marcasite-type OsP2 (space group Pnnm) (+1.6% uniaxial strain along [010]) was studied in CHGNet 0.3.0+D3(BJ) (machine-learned potential), where its atomic volume equals 14.4 Å3/atom. Experimentally, unstrained OsP2 (Pnnm) has a volume of 14.64 Å³/atom (diffraction).
Within LDA, ordered Sn$_{0.5}$Ge$_{0.5}$Te (space group R$\bar{3}$m) is found to have an atomic volume of 28.4 Å3/atom.
Within PET-OMAD-S (machine-learned potential), Zn3Hg3S3TeSe2 (space group P31m) is found to have an atomic volume of 24.6 Å3/atom.
Within PBEsol, SrFeO$_2$ (space group P4/mmm) (ε$_{biax}$ = +2.4% in the (001) plane) is found to have an atomic volume of 13.2 Å3/atom. When unstrained SrFeO2 (P4/mmm) is measured, the volume is 13.84 Å³/atom (diffraction).
MnCoFe6 (space group Pmm2) (at 8 GPa) was studied in CHGNet 0.3.0 (machine-learned potential), where its atomic volume equals 10.0 Å3/atom.
Zr$_5$Al$_2$C$_3$ (space group R$\bar{3}$m) was studied in PBE, where its atomic volume equals 16.7 Å3/atom.
Within optB88-vdW, Ti$_3$N$_2$O$_3$ (space group Cmcm) is found to have an atomic volume of 11.6 Å3/atom.
Within MACE-MPA-0+D3(BJ) (machine-learned potential), RbScHf2O6 (space group Amm2) is found to have an atomic volume of 14.0 Å3/atom.
Sc4In3AlN8 (space group Pm) was studied in MACE-MPA-0 (machine-learned potential), where its atomic volume equals 11.7 Å3/atom.
Within PBEsol, TiSi2O6 (space group C2) is found to have an atomic volume of 14.7 Å3/atom.
InCl (space group I4/mmm) was studied in LDA, where its atomic volume equals 30.0 Å3/atom. Measurements on InCl (P213) find a volume of 29.56 Å³/atom (diffraction).
C54-TiSi$_2$ was studied in LDA, where its atomic volume equals 13.5 Å3/atom. Experiment gives it a volume of 14.14 Å³/atom (diffraction).
Ga-I (ε$_{biax}$ = -1.5% in the (001) plane) was studied in PET-OMAD-S (machine-learned potential), where its atomic volume equals 18.7 Å3/atom. Measurements on unstrained Ga (Cmce) find a volume of 19.47 Å³/atom (diffraction).
Within r2SCAN+rVV10, BaZnF$_4$ (space group Cmc2$_1$) is found to have an atomic volume of 14.5 Å3/atom. When BaZnF4 (Cmc21) is measured, the volume is 14.87 Å³/atom (200 K, diffraction).
Within PET-OMat-S (machine-learned potential), HfTi$_6$C$_7$ (space group R$\bar{3}$m) (ε$_{biax}$ = -3% in the (0001) plane) is found to have an atomic volume of 10.1 Å3/atom.
HfZrSiN$_3$ (space group P3m1) was studied in LDA, where its atomic volume equals 10.0 Å3/atom.
Within PBEsol, Ta$_2$PtNiSi$_2$ (space group P2$_1$/m) is found to have an atomic volume of 14.0 Å3/atom.
B1 MgO (ε$_{biax}$ = -0.8% in the (001) plane) was studied in PBE, where its atomic volume equals 9.5 Å3/atom. Experiment gives unstrained MgO (Fm-3m) a volume of 9.35 Å³/atom (300 K, diffraction).
TaMoCo$_6$ (space group P4/mmm) (ε$_{biax}$ = +1.5% in the (001) plane) was studied in EAM (force field), where its atomic volume equals 12.3 Å3/atom.
Ru5Si3 (space group Pbam) was studied in PET-OMat-S (machine-learned potential), where its atomic volume equals 13.1 Å3/atom.
Within PET-MAD-S 1.6 (machine-learned potential), cubic Cs$_3$AlF$_6$ (+0.5% [110] uniaxial strain) is found to have an atomic volume of 19.8 Å3/atom. As measured, unstrained Cs3AlF6 (Fm-3m) has a volume of 20.26 Å³/atom (diffraction).
Within PBE, Ti$_2$IrCu (space group P4/mmm) is found to have an atomic volume of 14.7 Å3/atom.
Within r2SCAN+rVV10, PbSiC$_2$ (space group P3m1) (ε$_{biax}$ = -1.5% in the (10$\bar{1}$0) plane) is found to have an atomic volume of 13.7 Å3/atom.
CaF2-type CoSi$_2$ (pressurized to 3 GPa) was studied in r²SCAN, where its atomic volume equals 12.3 Å3/atom. In experiments on CoSi2 (Fm-3m) at ambient pressure, the volume is 12.87 Å³/atom (diffraction).
Bi2O2Te (space group I4/mmm) was studied in PBE, where its atomic volume equals 21.3 Å3/atom.
In$_2$Ag$_3$Sn$_2$ (space group C2/m) was studied in PW91, where its atomic volume equals 22.9 Å3/atom.
Ag$_5$NiSn$_2$ (space group Pmmn) (ε$_{biax}$ = -1.6% in the (100) plane) was studied in PBEsol, where its atomic volume equals 16.9 Å3/atom.
Fe2PtNi9 (space group P4/mmm) (+4.5% biaxial strain in the (100) plane) was studied in MACE-MPA-0 (machine-learned potential), where its atomic volume equals 11.9 Å3/atom.
Within SevenNet-0 (machine-learned potential), Hf4CN2 (space group Cmme) is found to have an atomic volume of 13.8 Å3/atom.
ScGaO3 (space group R3c) (-1% biaxial strain in the (0001) plane) was studied in PBEsol, where its atomic volume equals 10.6 Å3/atom.
Within r2SCAN+rVV10, ordered Mo$_{0.75}$W$_{0.25}$Te$_2$ (space group Imm2) (ε$_{biax}$ = +1% in the (010) plane) is found to have an atomic volume of 26.2 Å3/atom.
Within PET-OMat-S (machine-learned potential), La$_2$ScHf (space group Pmm2) is found to have an atomic volume of 29.0 Å3/atom.